[r2SCAN+rVV10] CsInF3 (Fm-3m): heat of formation = -2.77 eV/atom
[r2SCAN+U] anatase TiO2 (I41/amd): heat of formation = -3.30 eV/atom [experimental value: formation enthalpy = -3.243 eV/atom (anatase, 298.15 K)]
[DFT-r2SCAN] RaNbO3 (Pm-3m): heat of formation = -3.01 eV/atom
[DFT-r2SCAN] Mg16Pt9 (F-43m), neutral Pt vacancy, Pt-rich: defect formation enthalpy ΔHf = 0.34 eV
[DFT-r2SCAN] ordered W0.25Mo0.75N (P6_3mc), non-spin-polarized: heat of formation = -0.46 eV/atom
[r2SCAN+rVV10] Ge3MoTe3O2F16 (C2): mass per unit volume = 4.57 g/cm^3, atomization energy per atom = 4.09 eV/atom
[DFT-r2SCAN] Ni6GeB2 (Immm): magnetic moment per atom = 0.00 μ_B/atom
[DFT-r2SCAN] Hf4Zr8C8S5 (P-6m2): mass per unit volume = 7.60 g/cm^3, decomposition energy ΔEd (compound minus competing phases) = 128 meV atom⁻¹, atomization energy per atom = 7.14 eV/atom, DOS at EF = 0.16 per eV per atom
[DFT-HSE06] ZnGeMoO6 (P4_2nm): magnetic moment per atom = 0.00 μ_B/atom
[DFT-r2SCAN] BaHfN2 (P4/nmm), neutral N vacancy, N-rich: defect formation enthalpy ΔHf = 3.60 eV
[DFT-r2SCAN] RbSc2Hf4B10O2 (P-6m2): shear modulus μ = 150 GPa, E = 359 GPa
[DFT-r2SCAN] Fe2AlB2 (P2/m): magnetic moment per atom = 0.60 μ_B/atom [experimental value: FeAl0.5B (alloy, Cmmm): saturation moment per atom = 0.488 μB (5 K, SQUID saturation magnetization)]